DFT results

Compound  Space group  Case  Theory  Result  experiment
Na₂MgGeS₄  Pc, #7  -  r2SCAN+rVV10  static dielectric constant 8.7  -
YNiF₇  P312, #149  -  r2SCAN+U  density 3.63 g/cm³  -
SiClF2  P21/c  -  r2SCAN+rVV10 with independent particles and HSE06's gap  electronic permittivity by independent particles 2.66; Abbe number 8.2; spread of the onset of absorption between polarisations 2.27 eV; limiting solar efficiency of a film 500 nm thick 5.4 %; absorption coefficient at 589 nm 0.00 per μm  -
ScMo₂C₃  Immm, #71  -  DFT (r2SCAN)  volume 10.7 Å³/atom  -
TlInTe  P3m1, #156  -  r2SCAN+rVV10  density 7.55 g/cm³; cohesive energy 2.78 eV/atom; states at Fermi level 0.116 per eV per atom  -
KSnAs  P6₃mc, #186  -  r2SCAN+rVV10  volume 31.0 Å³/atom  volume = 31.21 Å³/atom (diffraction)
BaNb₂WSe₆  P-6, #174  -  DFT (r2SCAN)  computed least direct gap 1.25 eV  -
ZrBeZn  P6₃/mmc, #194  -  DFT (r2SCAN)  states at Fermi level 0.558 per eV per atom  -
ThPb3  Pm-3m  -  linear response in r2SCAN  electron-phonon coupling λ 0.97  -
ZrNBr  P4/nmm, #129  -  r2SCAN+rVV10  density 5.33 g/cm³; energy above competing phases 142 meV/atom; cohesive energy 5.89 eV/atom  -
RaThN2  P63/mmc  temperature: 300  DFT (PBEsol)  lattice thermal conductivity in its best direction at 300 K by the Boltzmann equation in PBEsol 3.32 W/(m K); lattice thermal conductivity in its worst direction at 300 K by the Boltzmann equation in PBEsol 3.21 W/(m K); ratio of the best direction's lattice thermal conductivity to the worst's at 300 K by the Boltzmann equation in PBEsol 1.03; mean lattice thermal conductivity with one isotope of each element at 300 K by the Boltzmann equation in PBEsol 3.25 W/(m K); mean width of the phonons, as a share of their frequency, in PBEsol at 300 K 5.8 %; share of the lattice thermal conductivity that is tunnelling between modes at 300 K by the Boltzmann equation in PBEsol 9 %  -
NbIr2B2  P31  -  DFT (r2SCAN)  spin polarisation of the current, negative for the minority spin 0.0 %; lowest plasma frequency of any direction 1.96 eV; highest plasma frequency of any direction 2.37 eV; resistivity times mean free path 25.2 10⁻¹⁶ Ω m²; resistivity times mean free path, along the best axis 21.8 10⁻¹⁶ Ω m²; resistivity times mean free path, along the worst axis 36.8 10⁻¹⁶ Ω m²  -
LaBe  P63/mmc  -  DFT (r2SCAN)  density 5.43 g/cm³; energy above competing phases 86 meV/atom; cohesive energy 3.86 eV/atom; states at Fermi level 0.42 per eV per atom  -
Cd₅Si₅Sb₂As₈  I-4, #82  -  DFT (r2SCAN)  net magnetic moment 0.00 μB/atom  -
Th(CN₂)₂  P4/mmm, #123  -  DFT (r2SCAN)  volume 13.4 Å³/atom  -
Cd(SCN)₂  C2/m, #12  -  r2SCAN+D4  density 2.85 g/cm³; energy above competing phases 292 meV/atom  -
Li2PtBi  F-43m  compare: mixture  RPBE against the same mixture  energy in RPBE above the mixture of its competing phases -5 meV per atom  -
Zn₂P₂S₆  C2/m, #12  -  DFT (r2SCAN)  density-of-states mass of the electrons 0.39 mₑ; electron mass in the lightest direction 0.26 mₑ; electron mass in the heaviest direction 0.93 mₑ; electrons' distance to the next band at their edge 1.32 eV; density-of-states mass of the holes 2.04 mₑ; hole mass in the lightest direction 0.54 mₑ  -
LiCu₂VS₄  P-42m, #111  temperature: 300  Boltzmann equation in PET-MAD, on a structure that the potential relaxed and DFT didn't  mean lattice thermal conductivity at 300 K by the Boltzmann equation in a learned potential 5.34 W/(m K); lattice thermal conductivity in its best direction at 300 K by the Boltzmann equation in a learned potential 7.13 W/(m K); lattice thermal conductivity in its worst direction at 300 K by the Boltzmann equation in a learned potential 1.76 W/(m K); ratio of the best direction's lattice thermal conductivity to the worst's at 300 K by the Boltzmann equation in a learned potential 4.04; mean lattice thermal conductivity with one isotope of each element at 300 K by the Boltzmann equation in a learned potential 5.38 W/(m K); mean width of the phonons, as a share of their frequency, at 300 K by the Boltzmann equation in a learned potential 2.8 %  -
Tl₂HfSe₃  P2₁/m, #11  -  r2SCAN+rVV10  mean electron effective mass 0.78 m_e  -
LuYPtAg  F-43m, #216  -  DFT (r2SCAN)  share of sunlight that a flat surface absorbs 36 %; plasmonic quality −ε1/ε2 at 633 nm 1.55; reflectance at 633 nm 67 %; transmittance of daylight through a film 10 nm thick 64 %  -
ZnSc2Te5  P3m1  -  DFT (PBEsol)  net magnetic moment 0.00 μB/atom  -
Zr₅Pb₃Se  P6₃/mcm, #193  -  DFT (PBEsol)  phonon-limited resistivity at 300 K 52.3 μΩ cm  -
LiNiO₂  C2/m, #12  -  r2SCAN+U  computed least direct gap 1.03 eV  LiNiO2 (R-3m): band gap = 0.4 eV (powder)
Th4SbTe3  Im-3m  -  DFT (r2SCAN)  formation energy -1.18 eV/atom  -
Sn₂(BF₄)F₃  P3m1, #156  -  r2SCAN+rVV10  formation energy -2.71 eV/atom  -
Sc₂ZrS₄  Cmmm, #65  -  DFT (r2SCAN)  logarithmic mean energy of the phonons that couple in r2SCAN 17.7 meV; London penetration depth without defects in r2SCAN 59 nm; coherence length without defects in r2SCAN 174 nm; spread of the superconducting gap over the Fermi surface in r2SCAN 84 %; product of λ and the phonons' mean square energy in r2SCAN 280 meV²  -
Sn₂Sb₂Te₂Se₃  P-3m1, #164  -  r2SCAN+rVV10  formation energy -0.30 eV/atom  -
SbTe2  P-3m1  -  DFT (r2SCAN)  root-mean-square Fermi velocity 10.44 10⁵ m/s; mean plasma frequency within the layers in r2SCAN 7.05 eV  -
SrNiN  P4₂/mmc, #131  -  linear response in r2SCAN  electron-phonon coupling λ in r2SCAN 0.07  -
MgTa₃H₄  P2/m, #10  -  DFT (r2SCAN)  volume 10.4 Å³/atom  -
ε-VO(PO₄)  Cc, #9  -  DFT (r2SCAN)  density 3.29 g/cm³; energy above competing phases -72 meV/atom; cohesive energy 5.61 eV/atom  -